| Compound | Space group | Method | Volume [Å³/atom] | observed |
|---|---|---|---|---|
| Na4Sn2Bi5 | P2/m | r²SCAN+rVV10 | 32.0 | - |
| ScInS3 | R3m | vdW-DF-cx | 22.9 | - |
| V3Cr2B6 | Cmmm | r2SCAN | 8.3 | - |
| TlNb6Se8 | P-3 | r2SCAN | 20.8 | - |
| Ag3SnTe3 | R-3 | HSEsol | 26.4 | - |
| Sr3Ga3Ge2TaO14 | P321 | HSE06 | 13.7 | - |
| BaBAsO5 | P3121 | HSE06 | 13.8 | BaBAsO5 (P31): volume 13.54 Å³/atom (diffraction) |
| L10 NiPt | P4/mmm | r2SCAN | 13.1 | - |
| bismuthinite (Bi2S3) | - | optB88-vdW | 25.6 | volume 25.36 Å³/atom (diffraction) |
| MgCu2 Laves phase | - | r²SCAN+rVV10 | 13.9 | volume 14.42 Å³/atom (diffraction) |
| ZrIrSi | Pnma | r2SCAN | 16.0 | - |
| ReNi7 | Fm-3m | r2SCAN | 11.0 | - |
| orthorhombic LaGaO3 | Pnma | r2SCAN | 11.9 | volume 11.78 Å³/atom (diffraction) |
| Co2As2O5 | P-1 | r²SCAN+U | 13.5 | - |
| Y3VO6 | R-3 | r2SCAN | 13.6 | - |
| HgIn4Te3 | I-42m | r²SCAN+rVV10 | 37.3 | - |